Computed values

formula  space group  case  theory  remark  result  observed
ordered WGe$_{0.5}$Si$_{1.5}$  Cmmm  external pressure of 2.5 GPa  GGA-PBEsol  -  density of states within about 0.4 eV of the Fermi level 0.157 states/eV per atom  -
ordered W$_{0.25}$Mo$_{0.75}$S$_{2}$  P$\bar{6}$m2  +1% equibiaxial strain in (0001)  PBE+D3(BJ)  -  lattice constant a 3.181 Å; lattice constant c 24.09 Å; density 5.728 g/cm³; mean distance to the nearest neighbour 2.408 Å; shortest distance from W to its first shell of neighbours 2.413 Å; longest distance from W to its first shell of neighbours 2.413 Å  -
In$_{3}$Ga$_{4}$As$_{3}$Sb$_{4}$  R3m  -  PET-OMAD-S (machine-learned potential)  -  energy of formation -0.14 eV per atom  -
ordered Hf$_{0.5}$Zr$_{0.5}$Se$_{2}$  I$\bar{4}$m2  uniaxially strained by -3% along [001]  GGA-PBEsol  -  lowest optical phonon at the zone centre (negative if imaginary) 15.47 cm⁻¹  -
BP  P63/mmc  -  LDA  doubtful  elastic constant C44 8.63 GPa; Poisson's ratio (Hill average) 0.221  BP (F-43m): Poisson's ratio = 0.19
double perovskite strontium gallium tantalate  Fm$\bar{3}$m  -  PET-OMat-S (machine-learned potential)  without LO-TO splitting  top optical phonon 833 cm⁻¹  -
gallium arsenide  P6$_{3}$mc  keeping the GaP lattice  GGA-PBE  -  computed smallest direct gap 1.060 eV  unstrained GaAs (F-43m): band gap = 1.4 eV (300 K)
La$_{2}$YLuO$_{6}$  P3m1  -  WC  doubtful  hole mass (harmonic mean over directions) 3.687 m_e  -
hcp magnesium  P6$_{3}$/mmc  external pressure of 6 GPa  revTPSS  doubtful  density of states within about 0.2 eV of the Fermi level 0.333 states/eV per atom  -
Cd6STe5  P-4m2  -  LDA  -  mean electron mass 0.04 electron masses  -
Na$_{3}$ScF$_{2}$Br$_{4}$  I4/mmm  -  r²SCAN  -  volume 35.0 Å³ per atom  -
ordered CdSe$_{0.2}$Te$_{0.8}$  R3m  -  revPBE  doubtful: it includes the strain energy of another functional's geometry  energy of formation -0.48 eV per atom  -
GaAsP$_{2}$  -  sheet  GGA-PBEsol  doubtful  electron affinity 5.14 eV  -
TiN$_{2}$S$_{6}$  Fdd2  -  GGA-PBE  -  volume 31.7 Å³ per atom  -
InAlO3  Cm  -  LDA  doubtful  hole mass (harmonic mean over directions) 2.922 m_e  -
InGaN2  P3m1  +2% biaxial strain in the (0001) plane, other dimensions held  HSE06@PBE  -  computed smallest direct gap 0.998 eV  In0.5Ga0.5N (alloy, wurtzite, P63mc): band gap = 1.75 eV (film, 295 K, optical absorption)
rock-salt lead selenide  -  uniaxially strained by +1.6% along [110]  GFN1-xTB (tight binding)  -  volume 26.1 Å³ per atom  unstrained PbSe (Fm-3m): volume = 28.71 Å³/atom (diffraction)
TaNbO$_{5}$  P2/m  uniaxially strained by -2.25% along [010]  GGA-PBEsol  -  longest distance from O to its first shell of neighbours 1.918 Å; mean transverse strain -0.623 %  -
ZnSnS$_{2}$  P4mm  -  LDA  doubtful: it includes the strain energy of another functional's geometry  energy of formation -0.36 eV per atom  -
gray tin (tin)  -  -  GGA-PBEsol  -  volume 34.7 Å³ per atom  volume = 34.19 Å³/atom (diffraction)
ordered Ga$_{0.4}$Al$_{0.6}$As$_{0.8}$Sb$_{0.2}$  R3m  +3.6% equibiaxial strain in (10$\bar{1}$0)  GGA-PBE  -  energy relative to the unstrained cell 23.01 meV/atom; mean in-plane stress, positive in tension 3.958 GPa  -
Hf2CaBaO6  P4/mmm, No. 123  in the unit cell of BaSrHf2O6  GGA-PBEsol  doubtful  hole mass (harmonic mean over directions) 1.241 m_e  -
bismuth tantalate  Cmmm  -  HSE06@PBE  -  computed band gap 3.10 eV  BiTaO4 (P-1): band gap = 3.06 eV (powder, UV-vis diffuse reflectance)
AlB$_{4}$N$_{5}$  Cm  external pressure of 8 GPa  rev-vdW-DF2  -  lattice constant a 9.524 Å; lattice constant b 2.587 Å; lattice constant c 8.047 Å; density 2.834 g/cm³; mean distance to the nearest neighbour 1.462 Å; shortest distance from Al to its first shell of neighbours 1.724 Å  -
ordered Ge$_{2.5}$Si$_{0.5}$N$_{4}$  R$\bar{3}$m  -  PET-OMat-S (machine-learned potential)  -  energy of formation -0.16 eV per atom  -
cobalt  Fm$\bar{3}$m  -  GGA-PBEsol  -  bulk modulus 242 GPa  bulk modulus = 182 GPa (300 K)
ordered AsSbSe$_{0.5}$Te$_{2.5}$  Cm  -  GGA-PBEsol  -  density 6.472 g/cm³; mean distance to the nearest neighbour 2.832 Å; lattice constant a 19.46 Å; lattice constant b 4.122 Å; lattice constant c 7.165 Å; β of the conventional cell 97.51 °  -
CsNaMgSe$_{2}$  P$\bar{4}$m2  -  GGA-PBEsol  without LO-TO splitting  top optical phonon 257 cm⁻¹  -
MoRe$_{3}$  P6$_{3}$/mmc  -  GGA-PBE  -  density of states within about 0.2 eV of the Fermi level 1.073 states/eV per atom; energy relative to the Pmm2 structure -2.42 meV/atom  -
Al$_{3}$PAs$_{2}$  Cmc2$_{1}$  uniaxially strained by -1.5% along [010]  GFN1-xTB (tight binding)  -  volume 21.3 Å³ per atom  -
AgCuPdSn  R3m  -  PET-OMAD-S (machine-learned potential)  -  volume 15.9 Å³ per atom  -
Ba$_{2}$HgB$_{2}$O$_{6}$  R$\bar{3}$m  -  BLYP  -  hole mass (harmonic mean over directions) 1.484 m_e  -